DFT results

Formula  Space group  System  Method  Remark  Result  experiment
YAH (yttrium orthoaluminate)  -  4 GPa  HSE  -  theoretical minimum direct band gap 5.852 eV  -
PdPtNi$_6$  P4/mmm  -  PET-OMat-S (machine-learned potential)  without LO-TO splitting  highest phonon wavenumber at q = 0 (without LO–TO splitting) 260 cm⁻¹  -
tetrairon nitride (Fe$_4$N)  Pm$\bar{3}$m  -  GGA-PBE  -  DOS near E$_F$ (about ±0.2 eV) 0.869 states/eV per atom; spin polarization near E$_F$ -66.53 %; highest spin magnetic moment among all atomic sites 2.944 μ_B  ordered moment 3 μB (for Fe, corner site, approximate)
BiSb$_3$Se$_3$Te$_3$  R3m  -  SevenNet-0+D3(BJ) (machine-learned potential)  -  Voigt–Reuss–Hill shear modulus 11.92 GPa; VRH Young's modulus 32.72 GPa; elastic constant C$_{11}$ 65.90 GPa; elastic constant C$_{12}$ 32.99 GPa; elastic constant C$_{13}$ 34.46 GPa; elastic constant C$_{33}$ 51.73 GPa  -
rock-salt AgF  Fm-3m  -  GGA-PBEsol  doubtful  DOS near E$_F$ (about ±0.2 eV) 0.219 states/eV per atom  -
distrontium cuprate (Sr$_2$CuO$_3$)  Immm  ε_[010] = -1.5%, uniaxial  GGA-PBE  -  theoretical energy gap 0.0 eV  unstrained Sr2CuO3 (single-chain cuprate, Immm): band gap 1.5 eV
Li4ScNbN4  P2/m  -3% uniaxial strain along [100], other dimensions held  GGA-PBE  -  theoretical energy gap 1.0 eV  -
rock-salt SnSb  Fm-3m  -  PET-OMat-S (machine-learned potential)  -  bulk modulus 48 GPa  -